orthorhombic Ba₂SrAg₃In₉ (Fmm2, orthorhombic) was studied in PET-MAD-S 1.6 (machine-learned potential), where its Hill-averaged shear modulus G_H equals 21.16 GPa, its E_Hill equals 54.98 GPa, its ν_H equals 0.299, its longitudinal wave speed c_L in a polycrystal equals 3.285 km/s, its S-wave velocity of the polycrystalline material equals 1.757 km/s and its Debye temperature (elastic) equals 192.9 K. trigonal HfSn₂S₂Se₄ (P3m1, trigonal) was studied in LAK, where its conduction-band effective mass equals 0.47 m_0. tetragonal Cs₂HfBr₅I (I4mm, tetragonal) (+1% (110) biaxial strain) was studied in LDA, where its computed E_gap equals 2.7 eV. rhombohedral Al₆BAs₇ (R3m, rhombohedral) (in the unit cell of Al₆BP₇) was studied in PBEsol, where its conduction-band effective mass equals 0.17 m_0. rhombohedral Cu₅Ge (R32, rhombohedral) was studied in r2SCAN-L, where its average DOS within approximately ±0.2 eV of the Fermi level equals 0.281 states/eV per atom. Within r2SCAN+rVV10, tetragonal Ag₃BiO₄ (I-42m, tetragonal) is found to have a ΔH_f of -0.3 eV/atom. trigonal In₂AlSb₂As (P3m1, trigonal) was studied in HSE06, where its computed E_gap equals 0.2 eV. Ti2Mo8AlNi (P-1) (at 3 GPa) was studied in HISS, where its average DOS within approximately ±0.4 eV of the Fermi level equals 0.648 states/eV per atom. triclinic C₁₉H₁₄F₆N₂ (P-1, triclinic) (under 1.5 GPa) was studied in optB88-vdW (remark: doubtful), where its reciprocal of the direction-averaged inverse hole effective mass equals 4.096 m_0. Within r²SCAN, monoclinic YSc₂In₂N₅ (C2/c, monoclinic) (remark: doubtful) is found to have a reciprocal of the direction-averaged inverse hole effective mass of 0.872 m_0. Within HSE06+D3(BJ), monoclinic C₅F₂BrI₂N (P2₁/c, monoclinic) (in the unit cell of C₅H₂BrI₂N) is found to have a computed E_gap of 3.5 eV. Within HSEsol, hexagonal La₂GaAl₂Pb (P-6m2, hexagonal) is found to have an average DOS within approximately ±0.2 eV of the Fermi level of 0.345 states/eV per atom. Within HSE06, tetragonal Y₃Ru₂Al (P4/mmm, tetragonal) is found to have an elastic tensor component C33 of 128.0 GPa, an elastic tensor component C44 of 51.66 GPa, a ν_H of 0.270, a longitudinal wave speed c_L in a polycrystal of 4.949 km/s, a S-wave velocity of the polycrystalline material of 2.779 km/s and a Debye temperature (elastic) of 334.5 K. Within MACE-MPA-0 (machine-learned potential), rhombohedral Sc₃Ti₅N₈ (R-3m, rhombohedral) (-2% strain applied along the [1-100] axis) is found to have a strain-induced change in total energy of 5.288 meV atom⁻¹ and a σ_uniaxial (tensile > 0) of -8.327 GPa. monoclinic RbKCu₄Cl₄I₂ (Pm, monoclinic) (+4.5% biaxial strain in (100), no Poisson relaxation) was studied in PBEsol, where its strain-induced change in total energy equals 8.398 meV atom⁻¹ and its mean in-plane stress σ_∥ (positive = tensile) equals 1.179 GPa. rhombohedral Pb₂Hf₇O₁₆ (R-3, rhombohedral) (strained +3.6% in shear between [1-100] and [0001]) was studied in HSE06, where its mean nearest-neighbour (NN) spacing equals 2.102 Å, its minimum first-shell distance around O equals 2.018 Å and its distance from oxygen to the furthest atom in its first coordination sphere equals 2.763 Å. CaSn2Bi2 (R-3m) (-2% biaxial strain in the (10-10) plane) was studied in r²SCAN, where its volume equals 32 Å³/atom. Within HSE06, triclinic Cd₈Mg₂SeSTe₈ (P1, triclinic) (under 6 GPa) is found to have a computed minimum direct band gap of 2.046 eV. rhombohedral Be₂Zn₃S₄Te (R3m, rhombohedral) was studied in PET-OMAD-S (machine-learned potential), where its bulk modulus K equals 74 GPa. Within r²SCAN, MnCo5Tl6 (Cmmm) (+2% biaxial strain in the (001) plane) is found to have an average DOS within approximately ±0.4 eV of the Fermi level of 0.613 states/eV per atom, a spin polarisation of the electronic states near the Fermi level of -44.76 % and a largest local magnetic moment (spin contribution) of 4.157 μB. A two-dimensional (2D) nanosheet of SnMgSSe (ε_biax = +2.25% in plane) was studied in PBEsol, where its conduction-band effective mass equals 0.22 m_0. Ga2Al3B3P8 (P-6m2) was studied in rev-vdW-DF2, where its average DOS within approximately ±0.4 eV of the Fermi level equals 0.343 states/eV per atom. As measured, YCo5 (P6/mmm) has a volume of 14.02 Å³/atom (diffraction). YCo5 (P6/mmm) was studied in PBEsol, where its volume equals 13 Å³/atom. hexagonal ScHfN (P-6m2, hexagonal) (under 5 GPa) was studied in OFR2, where its volume equals 15 Å³/atom.